DFT results

According to r2SCAN+SOC, the (10-10) facet of tantalum nitride in P6_3/mmc, no. 194 (7.7 Å film) has a work function of 3.98 eV. Experimentally, TaN (phase not stated) has a work function of 4.3 eV (film, approximate, gate metal). According to PBEsol, a neutral single vacancy (VAl) in hcp aluminum (48-atom cell) has an average nearest-neighbor outward relaxation at the defect site of -0.044 Å and a maximum host-atom displacement of 0.049 Å. At the CHGNet 0.3.0 (machine-learned potential) level, cesium platinum iodide in Fm-3m, no. 225 shows an average volume per atom of 44.9 Å3/atom. In experiments on it, the volume is 38.59 Å³/atom (diffraction). According to revPBE, the (0 1 0) facet of zirconium diphosphide in Pnma, no. 62 (7.0 Å film) (remark: doubtful: it includes the strain energy of another functional's geometry) has a γ_surf of 1.22 J/m2. According to PET-MAD-S 1.6 (machine-learned potential), the (11-20) facet of wurtzite indium nitride in P6_3mc, no. 186 (8.8 Å film) has a γ_surf of 1.48 J/m2. According to PBEsol, a neutral aluminum monovacancy (VAl) (site 2 of 4) in Al4HfZrC5 in R3m, no. 160 (33-atom cell, from the pure elements) (remark: doubtful: it includes the strain energy of another functional's geometry) has a defect formation enthalpy ΔHf of 6.30 eV. At the PBEsol level, hcp hafnium in P6_3/mmc, no. 194 shows an out-of-plane (c-axis) ρλ product of 11.14 10⁻¹⁶ Ω m². According to HSE06@PBE, the (110) surface of rock-salt SrO in Fm-3m (7.2 Å film) has a theoretical Eg of 3.18 eV. Measurements on bulk SrO (rock-salt, Fm-3m) find a band gap of 5.9 eV. At the rev-vdW-DF2 level, AgNO2 in Imm2 shows a theoretical min. direct gap of 1.585 eV. At the HSE06@PBE level, SnGeO4 in Cmmm shows a theoretical largest Eg near the Fermi energy of 3.074 eV and a theoretical ε(lowest unoccupied) − ε(highest occupied) of 3.074 eV. According to PBEsol, a neutral titanium monovacancy (VTi) (site 1 of 2) in PbTi3O8 in Cmmm, no. 65 (24-atom cell) has a theoretical largest Eg near the Fermi energy of 1.117 eV and a theoretical ε(lowest unoccupied) − ε(highest occupied) of 0.000 eV. At the PBE level, a neutral sulfur monovacancy (VS) in a sheet of tin disulfide (36-atom cell) (remark: doubtful) shows an ionization potential of 5.86 eV. At the r2SCAN level, ordered Mg0.25Cd0.75O in Amm2, no. 38 shows an electron effective mass m* of 0.18 mₑ. At the PBE level, CaAl2Ga2O7 in P-1, no. 2 shows a Voigt–Reuss–Hill shear modulus of 40.74 GPa, a Young's modulus (Voigt–Reuss–Hill average) of 108.5 GPa, a Γ-point frequency of the computational cell's topmost phonon branch of 839.2 cm-1, an energy relative to the composition-weighted average of CaGa4O7 and CaAl4O7 in their C2/c forms of 3.648 meV per atom, a νH of 0.332 and an aggregate compressional wave velocity VP of 6.733 km/s. At the PBE+D3(BJ) level, platinum disulfide in P-3m1, no. 164 shows an average volume per atom of 17.2 Å3/atom. Experimentally, PtS2 (P-3m1) has a volume of 18.26 Å³/atom (diffraction). At the PBEsol level, a germanium substitutional on arsenic (GeAs) (site 2 of 2) in NbMoAs2 in P-3m1, no. 164 (1 in 16) shows a substitution energy E_sub of 0.38 eV. According to LDA, a neutral As vacancy (site 1 of 4) in In3As2Sb in P3m1 (36-atom cell, from the pure elements) (remark: doubtful: it includes the strain energy of another functional's geometry) has a defect formation enthalpy ΔHf of 2.61 eV. At the LDA level, a cadmium substitutional on indium (CdIn) (site 1 of 4) in ordered InP0.75As0.25 in P1, no. 1 (1 in 16) (remark: doubtful: it includes the strain energy of another functional's geometry) shows a substitution energy E_sub of 0.89 eV. At the PBE level, Ti2CN in R-3m, no. 166 shows a N(E) within ~0.4 eV of EF of 0.309 states/eV per atom. At the HSE06@PBE level, a 2D form of 3R-molybdenum disulfide in R3m, no. 160 (1 layer) shows an ionization potential of 6.07 eV. Experimentally, MoS2 (2H monolayer, P63/mmc) has an ionisation energy of 6.02 eV (monolayer, UPS). According to WC, an antimony substitutional on arsenic (SbAs) in CeMg2Si2-type BaPd2As2 (25% Sb) has a N(E) within ~0.4 eV of EF of 0.563 states/eV per atom. At the PBE level, the (1 0 0) facet of CrFe4 in C2/m, no. 12 (11.4 Å film) (remark: doubtful) shows a magnetization M of 1.74 μ_B/atom. According to PBE, the (100) surface of matlockite-type BaFCl in P4/nmm (4.4 Å film) has a mean nearest-neighbour (NN) spacing of 2.723 Å, a slab thickness between the outermost nuclei of 3.044 Å and a closest atom–atom distance of 2.563 Å. According to HSE03, C2Si in P3m1, no. 156 has a theoretical min. direct gap of 3.949 eV.